Simulation summary

Crystal & Symmetry & Case & Method & Remark & Result & experimental value \\
\hline
Fe3Co5 & Pm & - & EAM (force field) & doubtful; without LO-TO splitting & highest phonon wavenumber at q = 0 (without LO–TO splitting) 328 1/cm & - \\
ordered Hf$_{0.25}$Zr$_{0.5}$Ti$_{0.25}$N & C2/m, no. 12 & - & DFT-PBEsol & - & E$_{form}$ -1.94 eV/atom & - \\
ordered Sn$_{0.5}$GeSi$_{1.5}$N$_{4}$ & Pm, no. 6 & uniaxial [001] strain of +1% & DFT-PBE & - & ε$_{s}$ 10.2 & - \\
BaTaO$_{3}$ & Pm$\bar{3}$m, no. 221 & biaxial ε$_{∥}$ = -1%, (001) plane & DFT-PBEsol & - & calculated density 9.067 g/cm^3; mean nearest-neighbour (NN) spacing 2.195 Å; min. Ta–1NN distance 2.021 Å; maximum distance from Ta to its first-shell neighbors 2.053 Å; strain perpendicular to the (001) plane 0.569 % & - \\
HfSnS$_{4}$ & Pc, no. 7 & - & DFT-PBEsol & doubtful: the gap is so narrow that the bands may be inverted & average electron effective mass 0.53 m₀ & - \\
cesium hexabromoplatinate & Fm3̄m & with the lattice vectors of Cs₂PtCl₆ & DFT (r2SCAN) & - & ε$_{s}$ 5.8 & - \\
TiMo$_{3}$S$_{6}$Se$_{2}$ & - & 2D form, biaxially strained in plane by +3% & hybrid DFT (HSE06) & doubtful: the step to a band edge, which was taken from another method's bands, may not hold here & calculated smallest valence-to-conduction band gap at the same k-point 0.577 eV & - \\
FeRu & Pm$\bar{3}$m, no. 221 & under biaxial strain of +2% in the (001) plane, other dimensions fixed & RPBE & - & average DOS within approximately ±0.4 eV of the Fermi level 1.002 states/eV per atom; largest local spin magnetic moment μ$_{spin}$ 2.697 Bohr magnetons & - \\
TaW & P3m1, no. 156 & - & PET-OMAD-S (machine-learned potential) & - & E$_{form}$ 0.35 eV/atom & - \\
ordered Al$_{0.5}$InGa$_{0.5}$O$_{3}$ & R3, no. 146 & - & vdW-DF2 & - & m$_{h}$* (harmonic average over directions) 1.801 m₀ & - \\
α-tungsten(VI) oxide & P4/ncc, no. 130 & under biaxial strain of +3.6% in the (001) plane, other dimensions fixed & DFT-PBEsol & - & strain energy 26.76 meV/atom; avg. in-plane stress (+ = tension) 11.85 GPa & - \\
HfSiC$_{2}$ & P3m1, no. 156 & - & DFT (r2SCAN) & doubtful: it includes the strain energy of another functional's geometry & E$_{form}$ -0.24 eV/atom & - \\
ordered Hf$_{0.75}$Ti$_{0.25}$N & Pm$\bar{3}$m, no. 221 & - & DFT-PBE & - & average DOS within approximately ±0.2 eV of the Fermi level 0.397 states/eV per atom; Hill shear modulus 164.7 GPa; Hill Young's modulus E$_{H}$ 410.2 GPa; elastic stiffness coefficient c$_{11}$ 574.1 GPa; elastic stiffness coefficient c$_{12}$ 115.3 GPa; elastic stiffness coefficient c$_{44}$ 131.7 GPa & - \\
FeCl$_{2}$ (iron(II) chloride) & C2/m, no. 12 & - & DFT (r2SCAN) & not the ground state & magnetic moment 0.00 μB/atom & FeCl2 (R-3m): saturation moment per atom = 1.467 μB (single crystal, in a saturating field, 4.2 K, saturation magnetisation above the metamagnetic transition) \\
LaScNb$_{2}$O$_{8}$ & I$\bar{4}$, no. 82 & - & SevenNet-l3i5+D3(BJ) (machine-learned potential) & without LO-TO splitting & highest phonon wavenumber at q = 0 (without LO–TO splitting) 767 1/cm & - \\
Ba$_{2}$Mn$_{3}$As$_{2}$O$_{2}$ & I$\bar{4}$m2, no. 119 & uniaxial [110] strain of -2% & DFT-PBEsol & - & average DOS within approximately ±0.2 eV of the Fermi level 0.420 states/eV per atom; largest local spin magnetic moment μ$_{spin}$ 3.265 Bohr magnetons; strain energy 2.029 meV/atom; uniaxial stress σ (positive in tension) -1.754 GPa & - \\